Computed values

| Crystal | Symmetry | System | Theory | V/N [Å³ per atom] | experiment |
|---|---|---|---|---|---|
| Sr2ZnMoO6 | I4/m | - | r²SCAN | 12.4 | volume = 12.46 Å³/atom (diffraction) |
| Zr6Nb6C11 | C2/m | - | r²SCAN | 12.6 | - |
| La3Pd4Zn4 | Immm | - | r²SCAN | 20.5 | - |
| ScZr5N6 | C2/m | - | r²SCAN | 11.9 | - |
| rock-salt GaN | Fm-3m | - | r²SCAN | 9.4 | GaN (P63mc): volume = 11.52 Å³/atom (diffraction) |
| FeTiTaO6 | P42nm | - | r²SCAN | 10.9 | - |
| Nd4Bi3Te | I4/mmm | - | r2SCAN+rVV10 | 33.3 | - |
| magnesium metal | P4_132 | - | r2SCAN+rVV10 | 22.9 | Mg (P63/mmc): volume = 23.79 Å³/atom (diffraction) |
| gray arsenic | R-3m | - | optB86b-vdW | 21.9 | volume = 21.30 Å³/atom (4 K, diffraction) |
| Ca2Au3As | Cmce | - | r²SCAN | 22.0 | - |
| MgBe2Se3 | Cmc2_1 | - | r²SCAN | 19.9 | - |
| eta-carbide-type Ti4Ni2O | - | - | r²SCAN | 12.8 | volume = 12.98 Å³/atom (diffraction) |
| Ba6Fe8S15 | I4/m | - | r2SCAN+rVV10 | 22.9 | volume = 23.01 Å³/atom (diffraction) |
| antifluorite dirubidium oxide | - | - | r²SCAN | 25.7 | volume = 25.52 Å³/atom (diffraction) |
| tribarium silicate | I4/mcm | - | HSE | 16.7 | volume = 16.62 Å³/atom (diffraction) |
| MgPd2Au | Fm-3m | - | r²SCAN | 16.0 | - |
| Sc24Ge7N16S | P-6m2 | non-spin-polarized | r²SCAN | 13.9 | - |
| lithium nickel vanadate | P4_322 | - | r2SCAN+U | 9.8 | - |
| Sc2Mg3Ru | P4/mmm | - | r2SCAN+rVV10 | 20.8 | - |
| Ba24W6TcSbO48 | Fm-3m | non-spin-polarized | HSE | 17.3 | - |
| Na2AuSb2 | C2/m | - | r2SCAN+rVV10 | 25.8 | - |
| MnCoRu14 | P4/mmm | - | r²SCAN | 13.4 | - |
| La2Pd5Ge2 | R-3m | - | r²SCAN | 19.1 | - |
| sodium trititanate | P2_1/m | - | HSE | 12.1 | volume = 12.16 Å³/atom (diffraction) |